Simulation summary

LaPaO4 (I41/amd) by r2SCAN meta-GGA -> net magnetization 0.00 μ_B/atom
Ga₂MgAs₂Se₄ (R3̄m, #166) by r2SCAN+rVV10 -> enthalpy of formation -0.69 eV atom⁻¹
BF₁₂SOClC₂ (P1, #1), (201) facet by r2SCAN+D4 -> E_surf 0.07 J m⁻²
K2Hg2CdS4 (Pbcn) by r2SCAN+rVV10 -> calculated density 5.10 g/cc, ΔE vs. competing phases -16 meV per atom, atomization energy per atom 2.71 eV atom⁻¹
CaHfO3 (R3c) by r2SCAN meta-GGA -> mean atomic volume 13.0 A^3/atom
LiPo₄Te₃ (Pm3̄m, #221) by r2SCAN meta-GGA -> variation of reflectance R with polarisation at 633 nm 0 points
Bi₂PtBa₄ (I4̄2d, #122), (100) facet by r2SCAN+rVV10 -> E_surf 0.55 J m⁻²
Mg₅Ca₃LiP₅S (P3m1, #156) by r2SCAN with independent particles and G0W0's gap, at 589 nm -> birefringence Δn at 589 nm for a photon energy below the direct gap 0.029, refractive index n at 589 nm (below the direct band gap) 2.58
UMnSrBaO₆ (P2₁, #4), temperature: 300 by Boltzmann equation in PET-OMat, on a structure that the potential relaxed and DFT didn't -> directionally averaged lattice contribution to the thermal conductivity at 300 K (MLFF + BTE) 1.82 W/mK, phonon thermal conductivity in the direction of highest conductivity at 300 K from Boltzmann transport calculations with an ML potential 1.92 W/mK, lowest principal lattice thermal conductivity (LTC) at 300 K from a phonon BTE calculation with a machine learning potential (MLP) 1.65 W/mK, max-to-min anisotropy ratio of the phonon thermal conductivity at 300 K from BTE calculations with a machine-learned force field 1.17, direction-averaged LTC in the isotopically pure limit at 300 K (MLP-based phonon BTE) 1.82 W/mK, avg. phonon linewidth/frequency (300 K, BTE, ML potential) 4.32 %
Be₃ZnSe₄ (I4̄2m, #121), (102) facet by r2SCAN+rVV10 -> E_surf 0.65 J m⁻²
pyrochlore-type Sc₂Si₂O₇ by r2SCAN0 -> electronic dielectric constant 3.69, lowest optical phonon frequency at Γ 37 cm⁻¹, frequency of the highest optical mode at the Γ point (LO–TO splitting included) 924 cm⁻¹
AlSrSi (P6̄m2, #187) by r2SCAN meta-GGA -> net magnetization 0.00 μ_B/atom
ReHfAl₅BeLa₄Sr₄O₂₄ (Cm, #8) by r2SCAN meta-GGA -> enthalpy of formation -3.25 eV atom⁻¹
Mo₂MgO₇ (P2₁/c, #14) by HSE06 hybrid DFT -> mean atomic volume 16.2 A^3/atom [experimental value: volume 15.68 Å³/atom (diffraction)]
Zr₃C₂Cl₂ (P6₃mc, #186) by r2SCAN meta-GGA -> mean atomic volume 17.3 A^3/atom
Na3Fe2RhAs3 (Pmmn) by r2SCAN meta-GGA -> mean atomic volume 18.7 A^3/atom